| Crystal | Symmetry | Case | measured | Functional | Remark | Result |
|---|---|---|---|---|---|---|
| Zr₂TaSe₄Te₂ | C2/m | - | - | HSE06+D3(BJ) | doubtful | density of states within about 0.2 eV of the Fermi level 0.266 states/eV per atom |
| GaGeSb | P-3m1 | - | - | MS1 | - | density of states within about 0.2 eV of the Fermi level 0.055 states/eV per atom |
| Mn₂CoGa | F4̄3m | +2.4% biaxial strain in the (111) plane | - | WC | - | density of states within about 0.2 eV of the Fermi level 1.126 states/eV per atom; mean Fermi velocity 2.093 10⁵ m/s; spin polarisation near the Fermi level -38.65 %; largest spin moment on one atom 3.088 μB |
| YOs2Al2B | P4/mmm | - | - | PBEsol+SOC | - | density of states within about 0.2 eV of the Fermi level 0.415 states/eV per atom |
| Ti₃Ni₂Zn₃ | P6̄2m | on the lattice of Ti3Ni2Au3 | - | optPBE-vdW | - | density of states within about 0.2 eV of the Fermi level 0.990 states/eV per atom |
| La₂PtCu | Amm2 | -1.2% biaxial strain in the (100) plane | - | DFT-r2SCAN | - | density of states within about 0.2 eV of the Fermi level 0.875 states/eV per atom; mean Fermi velocity 3.960 10⁵ m/s; energy relative to the unstrained cell 1.598 meV/atom; mean in-plane stress, positive in tension -0.841 GPa |
| rock-salt NbC | Fm-3m | +5.4% shear strain between [110] and [001] | - | sX-LDA | - | density of states within about 0.2 eV of the Fermi level 0.307 states/eV per atom; mean Fermi velocity 9.505 10⁵ m/s; energy relative to the unstrained cell 17.52 meV/atom; shear stress 10.25 GPa |
| TiNbZn2 | P4/mmm | +1% uniaxial strain along [100] | - | DFT-r2SCAN | - | density of states within about 0.2 eV of the Fermi level 0.616 states/eV per atom; mean Fermi velocity 4.165 10⁵ m/s; energy relative to the unstrained cell 0.626 meV/atom; uniaxial stress, positive in tension 1.318 GPa |
| TiSeTe | P-3m1 | - | - | rVV10 | - | density of states within about 0.2 eV of the Fermi level 0.502 states/eV per atom |
| Ba₂Ga₃Si | P6̄m2 | - | - | DFT-PBEsol | - | density of states within about 0.2 eV of the Fermi level 0.683 states/eV per atom; shear modulus (Hill average) 32.12 GPa; Young's modulus (Hill average) 78.21 GPa; elastic constant C11 94.51 GPa; elastic constant C12 32.98 GPa; elastic constant C13 21.63 GPa |
| Pd₅SnSe₂ | I4/mmm | -1.5% biaxial strain in the (001) plane | - | rVV10 | - | density of states within about 0.2 eV of the Fermi level 0.398 states/eV per atom; energy relative to the unstrained cell 3.225 meV/atom; mean in-plane stress, positive in tension -2.060 GPa |
| Ti₃MoSi₂Ge₂ | Pmm2 | - | - | SCAN+rVV10 | - | density of states within about 0.2 eV of the Fermi level 0.471 states/eV per atom |
| Zr4GaN3 | Pm-3m | - | - | LDA (VWN) | - | density of states within about 0.2 eV of the Fermi level 0.374 states/eV per atom |
| Zr₃In | P6₃/mmc | - | - | MS1 | - | density of states within about 0.2 eV of the Fermi level 0.904 states/eV per atom |
| TaAu₂Cu | P4mm | - | - | PBEsol+SOC | - | density of states within about 0.2 eV of the Fermi level 0.625 states/eV per atom |
| Pd5Mg | P-62m | on the lattice of Pd5Zn | - | DFT-r2SCAN | doubtful | density of states within about 0.2 eV of the Fermi level 1.091 states/eV per atom |
| Zr₄AgGa | I422 | -2.4% uniaxial strain along [100] | - | DFT (LDA) | - | density of states within about 0.2 eV of the Fermi level 1.212 states/eV per atom |
| Al₃BN₃Sb | P3m1 | - | - | AM05 | - | density of states within about 0.2 eV of the Fermi level 0.131 states/eV per atom |
| Ta2SiP | P4mm | - | - | AM05 | - | density of states within about 0.2 eV of the Fermi level 0.479 states/eV per atom; mean Fermi velocity 4.364 10⁵ m/s |
| TiAl3-type Pd₃In | I4/mmm | +2.25% uniaxial strain along [110] | - | DFT-r2SCAN | - | density of states within about 0.2 eV of the Fermi level 0.351 states/eV per atom; mean Fermi velocity 7.423 10⁵ m/s; energy relative to the unstrained cell 2.356 meV/atom; uniaxial stress, positive in tension 1.996 GPa |
| PtPdNi₂Si₂ | P4mm | - | - | DFT-HSE06 | - | density of states within about 0.2 eV of the Fermi level 0.103 states/eV per atom; shear modulus (Hill average) 83.81 GPa; Young's modulus (Hill average) 223.0 GPa; elastic constant C11 281.9 GPa; elastic constant C12 190.4 GPa; elastic constant C13 162.9 GPa |
| Pr₂Zn₂Al₄SiGe | Amm2 | - | - | DFT-HSE06 | - | density of states within about 0.2 eV of the Fermi level 0.432 states/eV per atom; spin polarisation near the Fermi level -7.92 %; largest spin moment on one atom 2.079 μB |
| CaCuGeH | P4/nmm | - | - | DFT-HSE06 | - | density of states within about 0.2 eV of the Fermi level 0.282 states/eV per atom |
| LuZnAl | Imma | - | - | DFT-r2SCAN | doubtful: the average over energy may be far from the value at the Fermi level itself, and can even change the other way | density of states within about 0.2 eV of the Fermi level 0.579 states/eV per atom |
| AuGeP₂ | I4̄2d | on the lattice of CuGeP2 | - | DFT-PBEsol | - | density of states within about 0.2 eV of the Fermi level 0.451 states/eV per atom |
| Mn₃ZnC | Pm3̄m | +2.4% biaxial strain in the (110) plane | unstrained Mn3ZnC (Pm-3m): ordered moment = 1.3 μB (powder, for Mn, 295 K, neutron diffraction) | DFT-PBEsol | - | density of states within about 0.2 eV of the Fermi level 0.791 states/eV per atom; spin polarisation near the Fermi level -14.36 %; largest spin moment on one atom 2.110 μB; mean in-plane stress, positive in tension 4.877 GPa |
| Ta2AgPt5 | P4/mmm | - | - | DFT (LDA) | - | density of states within about 0.2 eV of the Fermi level 0.424 states/eV per atom |
| Zr₂Ag₃Ge | Pmm2 | - | - | r²SCAN+SOC | - | density of states within about 0.2 eV of the Fermi level 0.384 states/eV per atom |
| WRe₂S₅Te | Cm | - | - | r²SCAN+D3(BJ) | - | density of states within about 0.2 eV of the Fermi level 0.230 states/eV per atom |
| Mo5As2P3 | P-6m2 | - | - | N12 | - | density of states within about 0.2 eV of the Fermi level 0.438 states/eV per atom |
| Rh | I4/mmm | - | - | DFT-r2SCAN | - | density of states within about 0.2 eV of the Fermi level 1.391 states/eV per atom; mean Fermi velocity 5.656 10⁵ m/s |
| Sc₂Ru₄BCSi₂ | Amm2 | - | - | vdW-DF3-opt2 | - | density of states within about 0.2 eV of the Fermi level 0.344 states/eV per atom |